DFT results

Q: What does HSE06 give for Ta4C2SbAs(11-20) in P-6m2 (6.6 Å film)?
A: The density of states within about 0.2 eV of the Fermi level is 0.394 states/eV per atom.

Q: What does r²SCAN give for KLuO2(11-20) in R-3m (6.7 Å film)?
A: The electron affinity is 1.1 eV.

Task: estimate the HSE06 result for the (010) surface of ZrTiSi4 in P-1 (5.0 Å film).
Answer: calculated band gap 0.0 eV

Q: What does BEEF-vdW give for a neutral Al vacancy (13-fold site) in CoAl3 in Cmcm (24-atom cell)?
A: The density of states within about 0.4 eV of the Fermi level is 0.414 states/eV per atom.

Q: What does SCAN give for Mg5STe2Se2 in Cm (remark: doubtful: it includes the strain energy of another functional's geometry)?
A: The energy of mixing from Mg5SSe4 and Mg5STe4 in the Imm2 structure is 10.92 meV/atom.

Q: What does SevenNet-l3i5 (machine-learned potential) give for Pd substituting for Ni in L12 PtNi3 in Pm-3m (1 in 24)?
A: The substitution energy is 0.4 eV.

Q: What does GGA-PBEsol give for a neutral Mo vacancy (site 1 of 3) in TaMo2N3 in P-31m (36-atom cell) (remark: doubtful: the average over energy may be far from the value at the Fermi level itself, and can even change the other way)?
A: The density of states within about 0.4 eV of the Fermi level is 0.359 states/eV per atom.

Q: What does BEEF-vdW give for an Al_Zn center in AgZn2Ga in P4/mmm (1 in 16) (remark: doubtful: it includes the strain energy of another functional's geometry)?
A: The substitution energy is 0.2 eV.

Task: estimate the rMS-RPBEl result for a Ta_W center (site 1 of 2) in W2Ru3Ir3 in P-6m2 (1 in 6) (remark: doubtful: it includes the strain energy of another functional's geometry).
Answer: substitution energy -0.7 eV

Q: What does PET-OMat-S (machine-learned potential) give for BaTlAs in P3m1 (remark: without LO-TO splitting)?
A: The top optical phonon is 131 cm⁻¹.

Q: What does LDA give for a two-dimensional (2D) nanosheet of Sn2S3Te in Pmc2_1 (2 layers)?
A: The density of states within about 0.2 eV of the Fermi level is 0.147 states/eV per atom.

Q: What does LDA give for a Ge_As center (site 6 of 6) in Al7PAs6 in Cm (1 in 18)?
A: The calculated gap between filled and empty levels is 0.000 eV.

Task: estimate the GGA-PBEsol result for a slab model of the (010) surface of AlCu (about 8 Å thick (on the ordered crystal's own axes), with In for the outermost Al).
Answer: mean distance to the nearest neighbour 2.484 Å, height between the outermost atoms 6.929 Å and distance from a replaced site to the nearest atom of the rest of the film 2.549 Å

Q: What does HISS give for Mg2AgGaSe4(1 0 0) in I-42m (6.0 Å film)?
A: The ionization potential is 6.7 eV.

Q: What does LDA give for Bi substituting for Ge (site 2 of 4) in SnGe2Se2Te in P3m1 (1 in 12)?
A: The calculated gap between filled and empty levels is 0.000 eV.

Task: estimate the AM05 result for Co6NiCu3 in P3m1.
Answer: density of states within about 0.4 eV of the Fermi level 0.967 states/eV per atom, spin polarisation near the Fermi level -56.13 % and largest spin moment on one atom 1.601 μB

Task: estimate the GGA-PBEsol result for an Al_Sn center (next to 4 Ag and 8 Cu) in Ag3Cu3Sn2 in P4mm (1 in 8).
Answer: substitution energy -0.5 eV

Task: estimate the GGA-PBEsol result for the (10-10) surface of Fe2Co3Ge in P-3m1 (10.3 Å film).
Answer: mean distance to the nearest neighbour 2.340 Å, distance between the film's outermost nuclei 8.946 Å and shortest distance between two atoms 2.217 Å

Q: What does HSE06 give for a neutral S vacancy (site 3 of 3) in Pb4SnS5 in C2/m (30-atom cell)?
A: The calculated widest gap near the Fermi level is 0.395 eV and the calculated gap between filled and empty levels is 0.395 eV.
In the lab, undoped Pb0.8Sn0.2S (alloy, Pnma) shows a band gap of 1.22 eV (295 K, diffuse reflectance).

Q: What does r²SCAN give for TaFe4Cd in F-43m?
A: The density of states within about 0.4 eV of the Fermi level is 0.665 states/eV per atom, the spin polarisation near the Fermi level is -14.51 % and the largest spin moment on one atom is 2.168 μB.

Q: What does r2SCAN+D3(BJ) give for a S_Te center (site 3 of 7) in Cd7ZnSeTe7 in Cm (1 in 21) (remark: doubtful: it includes the strain energy of another functional's geometry)?
A: The substitution energy is -0.5 eV.

Task: estimate the r2SCAN+rVV10 result for Y2IrNi(0 1 0) in P2_1/m (4.1 Å film) (remark: doubtful).
Answer: density of states within about 0.2 eV of the Fermi level 0.799 states/eV per atom

Task: estimate the GGA-PBEsol result for SrTiSn3 in P6_3/mmc.
Answer: density of states within about 0.4 eV of the Fermi level 0.641 states/eV per atom

Q: What does GAM give for VSnO4(1 1 0) in I4_1md (9.2 Å film)?
A: The work function is 5.4 eV.